Calculated properties

1. ordered Mg0.25Zn0.75S0.75Te0.25 (P3m1), neutral V_Te center, 32-atom supercell: DFT-PBEsol mean radial shift ⟨Δr⟩ of the defect's first neighbours (negative if inward) -0.322 angstrom, maximum host-atom displacement 0.606 angstrom
2. tetragonal hafnium(IV) oxide (1 0 0) surface, 7.1 Å thin film: LAK VBM depth below vacuum 6.14 eV
3. AsMgNa (P4/nmm): DFT-PBEsol unit cell dimension a 4.378 angstrom, c-axis lattice parameter 7.120 angstrom, mass density 2.974 g/cc, nearest-neighbor distance averaged over all atoms 2.775 angstrom, shortest interatomic distance 2.683 angstrom [measured: a = 4.422 Å]
4. BrSbSr (1 0 0) surface (Fdd2), 6.2 Å thin film: DFT-PBE (remark: doubtful: the cells may differ in a second way, such as a distortion that only some of them made, so their differences needn't come from the stated change) calculated minimum direct energy gap 0.481 eV
5. OsS2 (osmium(IV) sulfide) (Pnnm), (1 0 0) surface plane, 9.0 Å thin film: DFT (LDA) (remark: doubtful: it includes the strain energy of another functional's geometry) E_surf 2.53 J/m²
6. S5SeW3, neutral V_S center (site 5 of 5) in a sheet, 27-atom supercell: DFT-PBEsol calculated widest gap in the density of states around EF 1.223 eV, calculated ε(lowest unoccupied) − ε(highest occupied) 1.223 eV
7. ordered NiGe0.5Si0.5 (Pmm2): MACE-MPA-0 (machine-learned potential) bulk modulus K 157 GPa
8. AlHfNi (P-62m): DFT-PBE N(E) within ~0.4 eV of EF 0.458 states/eV per atom
9. AgAlRuTi (1 1 0) surface (F-43m), 8.9 Å thin film: DFT-PBEsol (remark: doubtful: it includes the strain energy of another functional's geometry) E_surf 1.76 J/m²
10. ordered Hf0.5Zr0.5N (Pm), neutral V_Hf center (site 3 of 3), 24-atom supercell: SCAN N(E) within ~0.4 eV of EF 0.252 states/eV per atom
11. hcp elemental rhodium (0001) surface, 6.5 Å thin film: PET-OMat-S (machine-learned potential) E_surf 2.05 J/m²
12. CaH4Mg (0 0 1) surface (P2_1/m), 12.0 Å thin film: DFT-PBE E_surf 0.19 J/m²
13. NiAs-type PtSn (P63/mmc), Ni substituting for Pt, 1 in 16: DFT-PBEsol unit cell dimension a 4.115 angstrom, c-axis lattice parameter 5.417 angstrom, average distance from the dopant site to its 8 nearest neighbors 2.664 angstrom, volumetric strain based on volume per atom -0.894 %
14. HLi4P (0 0 1) surface (I4_1/a), 9.0 Å thin film: DFT-PBEsol CBM depth below vacuum 1.98 eV
15. RbKBa6 (P-6m2): DFT (LDA) volume per atom 57.4 Å³ per atom
16. Al6CuNi5 (0 1 0) surface (Cmmm), 12.2 Å thin film: DFT-PBEsol WF 4.76 eV
17. Al3N2P (P3m1), Cd_Al center (next to 1 N), Cd doping level: 16.7%: DFT-PBE (remark: doubtful) average distance from the dopant site to its nearest neighbor 2.225 angstrom
18. BiSeCl (Pnma), (010) surface, 6.2 Å film: PBEsol+D3(BJ) CBM depth below vacuum 4.00 eV
19. Al2In2Sr (Imm2): DFT-PBE calculated bandgap energy 0.00 eV
20. Li2TiF6 (P42/mnm): PET-MAD-S 1.6+D3(BJ) (machine-learned potential) volume per atom 10.3 Å³ per atom [measured: volume 10.64 Å³/atom (diffraction)]
21. SiO2 (C2), H substituting for O (site 3 of 5), 1 in 16: DFT-PBEsol (remark: doubtful) maximum local spin moment 0.278 μB
22. BiSbSeTe2 (C2/m), sheet, 1 layer: PET-OMAD-S (machine-learned potential) (remark: doubtful: it includes the strain energy of another functional's geometry) enthalpy of formation -0.22 eV atom⁻¹
23. N3Ti2Zr (P-3m1), Nb_Zr center, substitution level 1/4: DFT-PBEsol unit cell dimension a 3.048 angstrom, c-axis lattice parameter 7.485 angstrom, average distance from the dopant site to its 6 nearest neighbors 2.217 angstrom, volumetric strain based on volume per atom -1.079 %
24. In5GaSe6, sheet: optB86b-vdW (remark: doubtful) CBM depth below vacuum 4.62 eV